Calculated properties

Q: What does DFT (PBE) give for a N-for-O substitution (site 2 of 4) in LaYTa₂O₈ (P2) (1/16 substitution)?
A: The cell parameter a is 5.247 Å, the cell length b is 5.695 Å, the unit-cell parameter c is 5.437 Å, the average distance from the dopant atom to the nearest neighboring atom is 1.963 Å and the relative variation of the volume per atom is 0.751 %.

Task: estimate the DFT (PBE) result for CsBiF₆ (R3̄).
Answer: cell parameter a 8.248 Å, unit-cell parameter c 8.469 Å, crystal density 4.552 g/cm^3, mean nearest-neighbor separation 2.184 Å and shortest nearest-neighbor distance 2.041 Å
Measurements on it find a = 7.93, c = 8.274 Å (diffraction).

Task: estimate the DFT (PBE) result for a Bi-for-Hg substitution in Cd₂HgZnTe₄ (I4̄) (1/4 substitution).
Answer: cell parameter a 6.570 Å, unit-cell parameter c 13.15 Å, avg. dopant–NN distance (4 neighbors) 3.066 Å and relative variation of the volume per atom 2.628 %

Q: What does DFT (r2SCAN) give for Sr₂CrO₄Cl (Pbcm)?
A: The cell parameter a is 6.514 Å, the cell length b is 7.472 Å and the unit-cell parameter c is 11.43 Å.